DFT results

Formula; Symmetry; System; Theory; Remark; Result; expt.
PdZn5; #189; -; DFT (LDA); -; N(E) within ~0.2 eV of EF 0.248 states/eV per atom; -
Rh3NiAl2; #123; -; DFT-HSE06; -; calculated Eg 0.00 eV; -
Ga2Al2N3P; Cmm2; -; mTASK; doubtful; mh* (harmonic average over directions) 0.510 m0; -
WTiSi2; #11; -; DFT-PBEsol; -; "frequency of the lowest Γ-point optical mode (negative values denote imaginary frequencies) 123.2 1/cm; e-ph coupling constant 0.541; electron MFP at room temperature 3.280 nm"; -
Sc2Zr2Ag; #139; -; DFT-HSE06; -; N(E) within ~0.2 eV of EF 1.119 states/eV per atom; -
SbSBr; #156; keeping the InSBr lattice; HSE06+D3(BJ); -; calculated Eg^dir 1.705 eV; unstrained SbSBr (Pnma): band gap = 2.22 eV
Mg2CuI6; #12; -; rVV10; -; N(E) within ~0.2 eV of EF 0.693 states/eV per atom; -
YScAlN3; #156; -; PET-OMAD-S (machine-learned potential); -; bulk elastic modulus 196 GPa; -
zinc-blende Si0.5Ge0.5; -; (110) in-plane biaxial strain of +1.2%; PET-MAD-S 1.6 (machine-learned potential); -; cell volume per atom 21.8 Å³/atom; -
WZ InP; -; -; PBEsol on HSE06 bands with spin–orbit coupling; -; "300 K ab-plane hole mobility μh 152.6 cm²/(V s); hole mobility along the c axis at room temperature 100.8 cm²/(V s); 300 K average hole mobility in the plane of the applied strain 126.7 cm²/(V s); μh (300 K, perpendicular to the strained plane) 152.6 cm²/(V s)"; "InP (F-43m): hole mobility = 200 cm²/(V s) (300 K, handbook's upper value for pure samples), hole mobility = 150 cm²/(V s) (low-field); InP (cubic, F-43m): hole mobility = 150 cm²/(V s) (300 K)"
BaMgCu; #187; -; BLYP; -; "N(E) within ~0.2 eV of EF 0.650 states/eV per atom; mean carrier speed at the Fermi energy 5.285 10⁵ m/s"; -
Mg2SiO4; #36; +2.4% biaxial (001) strain at constant perpendicular cell length; HSE06+BSE; -; 589 nm refractive index with excitonic contributions included 1.817; unstrained Mg2SiO4 (olivine): refractive index = 1.651 (at 589 nm, mean index)